We ran r²SCAN+D3(BJ) on a sheet of PbI2 (two layers, parallel, I over I) and found that its ionization energy is 6.54 eV. We ran GGA-PBE on orthorhombic La₄Sb₂F₄BrCl (space group Pmm2, No. 25) ((1,1) superlattice) and found that its mean distance from Br to its 9 nearest neighbours is 3.204 Å. When monoclinic Ni₄PtCuFe₂ (space group P2/m, No. 10) ((1,1) superlattice) is calculated with RPBE, the net magnetic moment is 1.08 μB/atom. When orthorhombic GaInNAs (space group Pmm2, No. 25) is calculated with LAK, the density of states within about 0.4 eV of the Fermi level is 0.160 states/eV per atom. We ran HSE on a sheet of WSTe (remark: doubtful) and found that its ionization energy is 4.73 eV. When rhombohedral CdZnC₂O₆ (space group R-3, No. 148) ((1,1) superlattice) is calculated with GGA-PBEsol, the formation energy is -1.46 eV/atom. We ran MACE-MPA-0 (machine-learned potential) on PbSnSeTe (space group R3m) and found that its volume is 31.7 Å³/atom. We ran MACE-MPA-0 (machine-learned potential) on tetragonal AlPt₂LaSi (space group P4/nmm, No. 129) and found that its shear modulus (Hill average) is 26.86 GPa, its Young's modulus (Hill average) is 74.29 GPa, its elastic constant C11 is 161.2 GPa, its elastic constant C12 is 61.43 GPa, its elastic constant C13 is 87.22 GPa and its elastic constant C33 is 159.5 GPa. When orthorhombic BiLiCs₂ (space group Cmcm, No. 63) is calculated with HSE06@PBE, the calculated band gap is 1.04 eV. We ran AM05 on monoclinic PdPtSe₄ (space group P2/m, No. 10) and found that its density of states within about 0.4 eV of the Fermi level is 0.346 states/eV per atom. As measured, Ni0.5Mn0.5Al (alloy, Pm-3m) has a saturation moment per atom of 0.385 μB (4 K, vibrating sample magnetometry). When tetragonal NiMnAl₂ (space group P4/mmm, No. 123) is calculated with PW91, the net magnetic moment is 0.54 μB/atom. When SnSTe (space group P3m1) is calculated with PBE+D3(BJ), the volume is 26.5 Å³/atom. When cubic SnAlZr₆ (space group Pm-3, No. 200) is calculated with r²SCAN, the lattice constant a is 5.591 Å, the density is 6.585 g/cm³, the mean distance to the nearest neighbour is 2.847 Å and the mean distance from Zr to its 14 nearest neighbours is 3.249 Å. When orthorhombic PtPdGeSi (space group Pmn2₁, No. 31) ((2,2) superlattice) is calculated with PET-OMAD-S (machine-learned potential), the volume is 15.3 Å³/atom. When a 2D form of ZrSSe (bilayer, one layer rotated by 180°, S directly above Zr) is calculated with PBE+D3(BJ) (remark: doubtful), the electron affinity is 5.27 eV. When tetragonal Sn₂Cu₂AuAg (space group I4mm, No. 107) ((1,1) superlattice) is calculated with MACE-MPA-0 (machine-learned potential), the volume is 18.9 Å³/atom. When trigonal TiZrCl₂F₂ (space group P-3m1, No. 164) ((2,2) superlattice) is calculated with GGA-PBEsol, the density of states within about 0.4 eV of the Fermi level is 0.759 states/eV per atom, the spin polarisation near the Fermi level is 35.26 % and the largest spin moment on one atom is 1.035 μB. When a 2D form of GaInSeTe is calculated with MACE-MPA-0+D3(BJ) (machine-learned potential), the formation energy is -0.35 eV/atom. We ran PBE+D3(BJ) on a 2D form of GeSSe (bilayer, parallel stacking, Se over Ge) and found that its lattice constant a is 3.494 Å, its mean distance to the nearest neighbour is 2.478 Å, its height between the outermost atoms is 8.919 Å and its spacing of the two layers' centres is 5.986 Å. We ran SevenNet-l3i5 (machine-learned potential) on tetragonal Sn₂TeSe (space group P4/mmm, No. 123) and found that its volume is 30.3 Å³/atom. When tetragonal Cr₂TiZrN₄ (space group P4/mmm, No. 123) ((1,1) superlattice) is calculated with TPSS, the net magnetic moment is 0.65 μB/atom. When a 2D form of hafnium diselenide (parallel-stacked bilayer, Se on top of Se) is calculated with r²SCAN, the ionization energy is 5.79 eV. We ran SevenNet-0 (machine-learned potential) on tetragonal AgNaTe (space group P4/nmm, No. 129) and found that its shear modulus (Hill average) is 6.87 GPa, its Young's modulus (Hill average) is 18.81 GPa, its elastic constant C11 is 35.76 GPa, its elastic constant C12 is 12.82 GPa, its elastic constant C13 is 20.46 GPa and its elastic constant C33 is 39.32 GPa. We ran r²SCAN+SOC on tetragonal Mg₃Sb₂As₂P₂ (space group P-42m, No. 111) ((2,2) superlattice) and found that its density of states within about 0.4 eV of the Fermi level is 0.236 states/eV per atom.